First-principles data

At the AM05 level, lanthanum copper indium oxide (LaCu2InO4) (space group P-3m1, No. 164) (+1.5% biaxial strain parallel to (0001)) shows a mean atomic volume of 16.3 A^3/atom.
According to DFT-r2SCAN, calcium magnesium oxide (Ca3MgO4) (space group Cmmm, No. 65) has a mean atomic volume of 12.7 A^3/atom.
According to HSE06+D3(BJ), Sn2TaSe4Te2 (space group C2/m) (-1% biaxial strain in the (001) plane) has a mean atomic volume of 25.2 A^3/atom.
At the rev-vdW-DF2 level, hexagonal HgO (remark: doubtful: two programs disagree under rev-vdW-DF2) shows a mean atomic volume of 16.6 A^3/atom. As measured, HgO (Imm2) has a volume of 16.13 Å³/atom (diffraction).
According to MACE-MPA-0 (machine-learned potential), Ge6SiC (space group R3m, No. 160) has a mean atomic volume of 20.2 A^3/atom.
According to DFT-r2SCAN, HfAlScMgN4 (space group P2/m, No. 10) has a mean atomic volume of 10.4 A^3/atom.
According to Tersoff (force field), GeSi3 (space group P3m1, No. 156) (under an applied pressure of 2 GPa) has a mean atomic volume of 20.2 A^3/atom.
At the DFT-PBEsol level, BeZnSe2 (space group P3m1) shows a mean atomic volume of 19.6 A^3/atom.
According to DFT-PBEsol, C7Ge4Si (space group P3m1, No. 156) has a mean atomic volume of 11.0 A^3/atom.
At the SOGGA level, Au5Ni (space group P4/mmm) shows a mean atomic volume of 15.6 A^3/atom.
At the DFT-r2SCAN level, Al4NP2As (space group Amm2) shows a mean atomic volume of 18.1 A^3/atom.
According to MACE-MPA-0 (machine-learned potential), beta-AlAgO2 has a mean atomic volume of 13.3 A^3/atom. In experiments on AlAgO2 (Pna21), the volume is 12.73 Å³/atom (diffraction).
At the optB88-vdW level, rhombohedral TiBaO3 (+0.75% [11-20] uniaxial strain) shows a mean atomic volume of 13.3 A^3/atom. In the lab, unstrained TiBaO3 (R3m) shows a volume of 12.84 Å³/atom (diffraction).
At the PET-OMat-S+D3(BJ) (machine-learned potential) level, TiRuTe (space group F-43m) shows a mean atomic volume of 18.5 A^3/atom.
At the PET-OMAD-S (machine-learned potential) level, AlGa2PAs2 (space group I-4m2, No. 119) (+1.6% biaxial strain parallel to (001)) shows a mean atomic volume of 22.2 A^3/atom.
At the AM05 level, magnesium cadmium telluride (MgCd3Te4) (space group I-42m, No. 121) shows a mean atomic volume of 34.7 A^3/atom.
At the optB88-vdW level, ZrNbBi intermetallic (space group I4/mmm, No. 139) shows a mean atomic volume of 22.7 A^3/atom.
At the DFT-HSE06 level, half-Heusler IrTiAs (space group F-43m, No. 216) shows a mean atomic volume of 16.9 A^3/atom.
At the optB88-vdW level, CaZrPd2 (space group P4/mmm) shows a mean atomic volume of 20.8 A^3/atom.
At the DFT-PBEsol level, potassium lithium zinc oxide (KLiZn3O4) (space group Cm, No. 8) shows a mean atomic volume of 12.2 A^3/atom.
According to rigid-ion Morse (force field), scandium aluminum oxide (ScAlO3) (space group P2_1/m, No. 11) (+1.5% biaxial strain parallel to (100)) has a mean atomic volume of 11.8 A^3/atom. In the lab, unstrained ScAlO3 (Pnma) shows a volume of 9.30 Å³/atom (293 K, diffraction).
At the DFT-PBEsol level, Pt3GeSi2 (space group C222) shows a mean atomic volume of 15.9 A^3/atom.
According to HISS, BiGeTe2 (space group R-3m, No. 166) has a mean atomic volume of 29.1 A^3/atom.
According to r2SCAN+D3(BJ), ScSb2Se2S2Br (space group C2/m, No. 12) (+2% [010] uniaxial strain) has a mean atomic volume of 25.1 A^3/atom.